- Na2Sc2TcO6 (C2/m): DFT (r2SCAN) volume 12.5 Å³ per atom
- Cu₂ZnSiSe₄ (copper zinc silicon selenide) (Pmn2₁, orthorhombic): DFT (r2SCAN) bulk over shear modulus 2.25, longitudinal sound speed 4.62 km/s, transverse sound speed 2.44 km/s, mean sound speed 2.73 km/s, Debye temperature 294 K, minimum lattice thermal conductivity 0.69 W/(m K)
- TmTe₂ (P4/nmm, tetragonal): r2SCAN+rVV10 mean Bader basin volume (Tm) 16.4 Å³, mean Bader basin volume (Te) 33.7 Å³
- vacancy-ordered double perovskite rubidium hexabromostannate: r2SCAN+rVV10 shear modulus 9.0 GPa, Young's modulus 22.9 GPa, Poisson ratio 0.28, density 4.30 g/cm³, hydrostatic bulk modulus 17.0 GPa, universal anisotropy index 0.69; vs experimental value: bulk modulus 13.3 GPa (Brillouin scattering / ultrasonics)
- RbCeAgS₃ (Cmcm, orthorhombic): r2SCAN+rVV10 mean Bader charge (Rb) 0.83 e, mean Bader charge (Ag) 0.29 e, mean Bader charge (Ce) 1.93 e, mean Bader charge (S) -1.02 e
- Sc₄CuC₂ (Cmcm, orthorhombic): DFT (r2SCAN) states at the Fermi level per eV per atom of its element (Sc 3d) 0.59, states at the Fermi level per eV per atom of its element (Cu 3d) 0.063, states at the Fermi level per eV per atom of its element (C 2p) 0.12
- Zr2V3Si (P63/mmc): DFT (r2SCAN) nearest neighbours (V–V) 2.50 Å, nearest neighbours (V–Si) 2.65 Å, nearest neighbours (Zr–V) 2.99 Å
- InGa₂N₃ (Cc, monoclinic): DFT (r2SCAN) mean Bader basin volume (In) 14.6 Å³, mean Bader basin volume (Ga) 9.5 Å³, mean Bader basin volume (N) 14.1 Å³
- Zr₂AlB₂ (Cmmm, orthorhombic): DFT (r2SCAN) quadrupole coupling size (Al) 1.74 MHz, highest NQR line (Al) 0.492 MHz, field gradient Vzz (B) 0.51 ×10²¹ V/m², field gradient's asymmetry (B) 0.08, quadrupole coupling size (B) 0.504 MHz, highest NQR line (B) 0.252 MHz
- Sr2Pd6InSi (C2/m): DFT (r2SCAN) plasma frequency 3.25 eV, rms Fermi velocity 5.20 ×10⁵ m/s, resistivity times mean free path 26.3 ×10⁻¹⁶ Ω m², lowest plasma frequency 2.79 eV, highest plasma frequency 3.64 eV, resistivity times mean free path along best axis 21.3 ×10⁻¹⁶ Ω m²
- CsYMnTe₃ (Cmcm, orthorhombic): r2SCAN+rVV10 nearest neighbours (Mn–Te) 2.69 Å, nearest neighbours (Y–Te) 3.09 Å, nearest neighbours (Cs–Te) 3.81 Å
- NbAuBi (I4/mmm): DFT (r2SCAN) reflectance (450 nm) 52 %, reflectance (550 nm) 49 %, reflectance (633 nm) 48 %, reflectance (650 nm) 48 %
- Cu₂Br₃ (Imm2, orthorhombic): r2SCAN+rVV10 nearest neighbours (Cu–Br) 2.34 Å
- Y₁₀In₃Te₃ (P6̄2m, hexagonal): DFT (r2SCAN) electrons per atom (filled shells, Y 4d) 2.1, band centre from the Fermi level (filled shells, Y 4d) -1.74 eV, electrons per atom (filled shells, In 5s) 1.2, band centre from the Fermi level (filled shells, In 5s) -5.65 eV, electrons per atom (filled shells, In 5p) 2.7, band centre from the Fermi level (filled shells, In 5p) -1.47 eV
- V₂Co₂GaSb (I4̄2d, tetragonal): DFT (r2SCAN) distance to the next valence band 0.00 eV
- La₂Pt₈Si (Amm2, orthorhombic): DFT (r2SCAN) mean Bader charge (La) 1.77 e, mean Bader charge (Pt) -0.66 e, mean Bader charge (Si) 1.73 e